{"compound": "antifluorite dicalcium silicide", "method": "DFT-LDA", "volume [Å3/atom]": 28.8}
{"compound": "Na3In3SeS5", "space_group": "P31m", "system": "at 0.5 GPa", "method": "DFT-LDA", "calculated bandgap [eV]": 1.51}
{"compound": "Li2NaBrI2", "space_group": "I4/mmm", "method": "DFT (PBEsol)", "volume [Å3/atom]": 25.9}
{"compound": "tetragonal STO", "system": "+2% [100] uniaxial strain", "method": "r2SCAN meta-GGA", "strain energy E_s [meV atom⁻¹]": 4.103, "σ_uniaxial (tensile > 0) [GPa]": 5.529}
{"compound": "Pb5Sn2S5Se2", "space_group": "R3m", "method": "MACE-MPA-0 (machine-learned potential)", "compression modulus [GPa]": 47}
{"compound": "PdHfSi", "space_group": "Pnma", "method": "DFT (PBEsol)", "volume [Å3/atom]": 15.7, "measured": "volume 16.05 Å³/atom (diffraction)"}
{"compound": "ordered Zr0.25Ti0.75S2", "space_group": "R-3m", "system": "under 6 GPa pressure", "method": "DFT-LDA", "remark": "doubtful", "frequency of the lowest Γ-point optical mode (negative values denote imaginary frequencies) [1/cm]": 90.66}
{"compound": "LuYCsF7", "space_group": "Amm2", "method": "r2SCAN meta-GGA", "length of lattice vector a [Å]": 4.350, "unit cell dimension b [Å]": 6.935, "unit-cell parameter c [Å]": 11.46, "theoretical density [g cm⁻³]": 5.088, "average nearest-neighbor distance [Å]": 2.278}